| compound | symmetry | case | expt. | functional | remark | result |
|---|---|---|---|---|---|---|
| (100)-oriented orthorhombic tantalum pentoxide surface | #65 | t_film = 7.7 Å | - | MACE-MPA-0 (machine-learned potential) | - | surface energy 0.59 J/m2 |
| orthorhombic La2Au3Sb | #25 | biaxially strained by +1% in the ordered crystal's own (001) plane | - | PBE | - | lattice constant a 4.029 Å; lattice constant b 4.680 Å; lattice constant c 8.363 Å |
| HfMoCN | P3m1 | Zr substituting for Hf, 1 in 9 | - | PBEsol | - | substitution energy 0.03 eV |
| (001)-oriented m-zirconia surface | - | t_film = 5.2 Å | ZrO2 (monoclinic, P21/c): mean surface energy = 1.9 J/m² (surface enthalpy, derived from calorimetric data) | PBEsol | - | surface energy 1.32 J/m2 |
| InF3 | R-3c | (11-20) surface, 8.1 Å film | - | PBEsol | - | electron affinity 6.46 eV |
| (11-20)-oriented trigonal MgCdSe2 surface | #156 | t_film = 4.3 Å | - | HSE06@PBE | - | ionization potential 6.81 eV |
| orthorhombic Sn2SiGeO8 | #71 | - | - | MACE-MPA-0 (machine-learned potential) | - | formation energy -1.97 eV/atom |
| YScIn2N4 | R3m | - | - | SCAN | doubtful: it includes the strain energy of another functional's geometry | formation energy -1.00 eV/atom |
| (100)-oriented tetragonal RbTlO surface | #129 | t_film = 5.1 Å | - | PBEsol | - | calculated band gap 1.32 eV |
| (100)-oriented monoclinic gallium oxide surface | - | t_film = 6.1 Å | - | r2SCAN | - | ionization potential 7.42 eV |
| SbPO4 | P21/m | - | - | PBEsol | - | volume 13.6 Å³/atom |
| PtNiZn2 | Pmmm | (110) surface, 4.3 Å film | - | r2SCAN | doubtful | density of states within about 0.2 eV of the Fermi level 0.421 states/eV per atom |
| tetragonal CaFeCoP2 | #119 | - | - | PBE | - | formation energy -0.86 eV/atom |
| (010)-oriented monoclinic LiYO2 surface | - | t_film = 6.1 Å | - | HSE06@PBE | - | calculated band gap 4.31 eV |
| tetragonal Pt5Au3 | #139 | neutral Pt vacancy (next to 4 Au and 8 Pt), 32 atoms per supercell | - | PBE | doubtful | density of states within about 0.4 eV of the Fermi level 0.981 states/eV per atom |
| hexagonal MoSSe | #187 | Mo-site Bi (next to 6 S), 1 out of 8 | - | optB88-vdW | doubtful: it includes the strain energy of another functional's geometry | substitution energy 5.31 eV |
| ZnHgTe2 | P-4m2 | - | - | MACE-MPA-0 (machine-learned potential) | - | volume 33.3 Å³/atom |
| trigonal CdZn2Te3 | #156 | Zn-site Cu (site 1 of 2), 1 out of 8 | - | r2SCAN | - | substitution energy 1.30 eV |
| (11-20)-oriented trigonal Si2CGe surface | #156 | t_film = 6.8 Å | - | PBEsol | - | surface energy 0.50 J/m2 |
| monoclinic W2SeTe3 | #12 | 2D sheet, 2L | - | HSE06@PBE | - | electron affinity 3.50 eV |
| wolframite indium tantalate | #13 | - | volume = 11.98 Å³/atom (diffraction) | r2SCAN | - | volume 12.2 Å³/atom |
| C15 NbCr2 | Fd-3m | - | - | PBE | - | density of states within about 0.4 eV of the Fermi level 1.037 states/eV per atom |
| monoclinic HfTaSi4 | #11 | - | - | PBEsol | - | density 8.578 g/cm³; mean distance to the nearest neighbour 2.534 Å; lattice constant a 7.208 Å; lattice constant b 3.611 Å; lattice constant c 7.247 Å; β of the conventional cell 104.5 ° |
| tetragonal PbB2C2 | #140 | - | - | SevenNet-0 (machine-learned potential) | - | formation energy 0.28 eV/atom |
| (100)-oriented tetragonal yttrium oxychloride surface | - | t_film = 3.9 Å | - | PBE | - | calculated smallest direct gap 5.056 eV |
| monoclinic Pb6S5Se | #12 | - | - | PBEsol | doubtful: the gap is so narrow that the bands may be crossed or inverted | calculated band gap 0.12 eV |
| ScCl3 | - | sheet | - | PBE | - | mean in-plane Young's modulus of the sheet 19.20 N/m |
| ZrTiSi2 | Pmn21 | (100) surface, 5.6 Å film | - | SevenNet-l3i5 (machine-learned potential) | - | surface energy 1.84 J/m2 |
| magnesium iodide | - | 2D sheet | - | HSE06+D3(BJ) | - | ionization potential 7.14 eV |
| CaF2-type cobalt disilicide | - | neutral Si vacancy, cobalt-rich, 24 atoms/cell | - | PET-OMat-S (machine-learned potential) | - | formation energy 1.44 eV |
| monoclinic MnSSe | #10 | 2D sheet, 2L | - | LDA | - | cleavage energy 0.38 J/m2 |
| cubic Tl3NbSe4 | #217 | Nb-site Ta, 1 out of 4 | - | PBE | - | lattice constant a 8.048 Å; mean distance from the doped site to its 4 nearest neighbours 2.418 Å; change in volume per atom 0.246 % |